formula, symmetry, case, theory, remark, result, experiment
BeTe, F-43m, -1% uniaxial strain along [001], HSE06, -, calculated lowest direct bandgap 4.432 eV, unstrained BeTe (F-43m): smallest direct gap = 4.2 eV
Ge₂STe, "Cm, monoclinic", +1% biaxial strain in the (001) plane, LDA, -, calculated lowest direct bandgap 0.491 eV, -
AlAgCd₂Te₄, "I4̄2m, tetragonal", on the lattice of Mg2AgAlTe4, HSE06, -, calculated lowest direct bandgap 1.842 eV, -
AgScPbO4, I-4, -, WC, doubtful: it relaxed to a cell whose proportions differ from the given one's by over 8%, calculated lowest direct bandgap 0.548 eV, -
SnTiO₄, "I4̄m2, tetragonal", "+4.5% biaxial strain in the (001) plane, other dimensions held", HSE06, -, calculated lowest direct bandgap 3.943 eV, -
GaAgSeTe, "Cc, monoclinic", at 1.5 GPa, PBEsol, -, calculated lowest direct bandgap 0.301 eV, -
AlNaS₂, "I4̄2d, tetragonal", on the lattice of AgAlS2, PBEsol, -, calculated lowest direct bandgap 3.961 eV, -
1T-germanium diiodide, -, "+1.5% biaxial strain in the (0001) plane, other dimensions held", HISS, -, calculated lowest direct bandgap 2.920 eV, unstrained GeI2 (P-3m1): band gap = 2.59 eV (optical measurement)
rhombohedral lithium niobate, "R3c, rhombohedral", at 12 GPa, PBEsol, -, calculated lowest direct bandgap 3.685 eV, "LiNbO3 (R3c) at ambient pressure: smallest direct gap = 4.0 eV (single crystal, 298 K, direct transition)"
InZn₂NO₂, "Cmc2₁, orthorhombic", on the lattice of Zn2GaNO2, HSE06, -, calculated lowest direct bandgap 1.875 eV, -
PbZn4S4Te, R3m, -, HSE06, -, calculated lowest direct bandgap 1.560 eV; mh* (harmonic average over directions) 0.345 m_0, -
Cu2ZnSiSe2Te2, Fmm2, -, mTASK, -, calculated lowest direct bandgap 1.031 eV, -
K2ThCu2S4, C2/m, at 6 GPa, HSE06, -, calculated lowest direct bandgap 1.822 eV, K2ThCu2S4 (C2/m) at ambient pressure: band gap = 2.17 eV (optical measurement)
KNaBa2Br6, R3, +0.75% biaxial strain in the (0001) plane, HISS, -, calculated lowest direct bandgap 6.138 eV, -
lithium nitrate (LiNO₃), "R32, rhombohedral", -, PBEsol, -, calculated lowest direct bandgap 3.578 eV, -
In₂BiSbTe₆, "Pm, monoclinic", +3% biaxial strain in the (001) plane, HSE06+D3(BJ), -, calculated lowest direct bandgap 0.714 eV, -